Calculated properties

According to r2SCAN+rVV10, ordered CuSe0.5S1.5 (#148) has a volume of 16.7 Å³/atom. According to r2SCAN+rVV10, Cr4CN2Cl2 (P-3m1) has a volume of 12.0 Å³/atom. According to r²SCAN, NaTcO(PO4) (#15) has a volume of 11.5 Å³/atom. According to GGA-PBE, Ce3Tl (#221) has a volume of 28.6 Å³/atom. As measured, it has a volume of 31.46 Å³/atom (diffraction). According to r²SCAN, Li4GeO4 (#2) has a volume of 9.1 Å³/atom. Experiment gives Li4GeO4 (Cmcm) a volume of 9.60 Å³/atom (diffraction). At the r2SCAN+U level, Ba2Sr2NiO5 (#166) shows a volume of 16.6 Å³/atom. According to r2SCAN+U+rVV10, K2Mo2O5(C2O4)2·2H2O (#14) has a volume of 12.5 Å³/atom. As measured, it has a volume of 12.91 Å³/atom (150 K, diffraction). At the GGA-PBE level, CsNiBr3 (#194) shows a volume of 32.6 Å³/atom. Measurements on it find a volume of 29.66 Å³/atom (100 K, diffraction). According to r2SCAN+D4, tsumoite (BiTe) has a volume of 35.3 Å³/atom. In experiments on it, the volume is 33.89 Å³/atom (diffraction). At the r2SCAN+U level, La2MnVO6 (#14) shows a volume of 12.5 Å³/atom. According to r²SCAN, BaGaF5 (#19) has a volume of 13.9 Å³/atom. In the lab, BaGaF5 (P212121) shows a volume of 14.02 Å³/atom (diffraction). According to r2SCAN+U, BaCo2O4 (Ama2) has a volume of 15.6 Å³/atom.